DFT results

Ni(Te) (4-fold site) in digallium pentatelluride (Ga2Te5) in #87 (site fraction 1/20) was studied in hybrid DFT (HSE06), where its calculated max. energy gap near EF equals 1.681 eV and its calculated highest occupied to lowest unoccupied eigenvalue gap equals 1.681 eV. Experiment gives Ga2Te5 (I4/m) a smallest direct gap of 1.36 eV (film, optical absorption corrected for scattering).
Tl(Hg) in hexagonal mercury monoxide (site fraction 1/12) was studied in DFT (r2SCAN) (remark: doubtful: it includes the strain energy of another functional's geometry), where its substitutional energy equals -0.08 eV.
Within DFT (PBEsol), a (10-10) slab of titanium molybdenum nitride TiMoN2 in #164 (thickness t = 7.4 Å) is found to have a work function Φ of 4.33 eV.
a (0 1 0)-oriented CuSbSe surface in #62 (thickness t = 10.2 Å) was studied in DFT (r2SCAN), where its mean nearest-neighbour distance equals 2.429 angstrom, its film thickness (nucleus to nucleus) equals 8.717 angstrom and its shortest interatomic distance equals 2.330 angstrom.
A (11-20) slab of Co-Pd-Ni compound Co6PdNi in #156 (thickness t = 3.8 Å) was studied in HSEsol, where its calculated Eg equals 0.00 eV.
Ti substituting for Zr in Hf3ZrO in R-3m (1 in 7) was studied in MACE-MPA-0 (machine-learned potential), where its substitutional energy equals 0.04 eV.
Zn(Ag) (site 3 of 6) in Ag-Cu compound Ag2Cu in #156 (site fraction 1/24) was studied in hybrid DFT (HSE06), where its substitutional energy equals -0.22 eV.
Si substituting for In (next to 1 In and 3 Se) in In2GaSe3 in C2/m (1 in 12) was studied in PBEsol+D3(BJ) (remark: doubtful: it includes the strain energy of another functional's geometry), where its substitutional energy equals 1.28 eV.
A (1 0 1) slab of europium iron silicide EuFe2Si2 in #139 (thickness t = 3.6 Å) was studied in PET-OMat-S (machine-learned potential), where its surface energy σ equals 1.66 J m⁻².
Nb8AgAu23 in I4mm was studied in r2SCAN+SOC, where its D(E) averaged from about 0.4 eV below to about 0.4 eV above EF equals 0.530 states/eV per atom.
the potassium lithium sulfide KLiS in #194 was studied in BEEF-vdW, where its V/N equals 23.5 Å3/atom.
ordered In2BiSe0.75S0.25 in #21 was studied in hybrid DFT (HSE06), where its E_form equals -0.23 eV atom⁻¹.
The (100) surface of BaMgS2 in Pnma (7.1 Å film) was studied in r2SCAN+SOC, where its VBM depth below vacuum equals 5.26 eV.
Within MACE-MPA-0 (machine-learned potential), a (11-20) slab of strontium magnesium phosphide SrMg5P4 in #164 (thickness t = 6.3 Å) is found to have a surface energy σ of 0.84 J m⁻².
Pt(Pd) (next to 1 Bi, 7 Pd and 3 Se) in palladium bismuth selenide Pd4BiSe in #12 (site fraction 1/16) was studied in MS-PBEl, where its D(E) averaged from about 0.4 eV below to about 0.4 eV above EF equals 0.498 states/eV per atom.
A (1 0 0) slab of calcium lanthanum thorium nitride CaLa2ThN4 in #139 (thickness t = 10.2 Å) was studied in DFT (r2SCAN), where its E_vac − E_CBM equals 1.42 eV.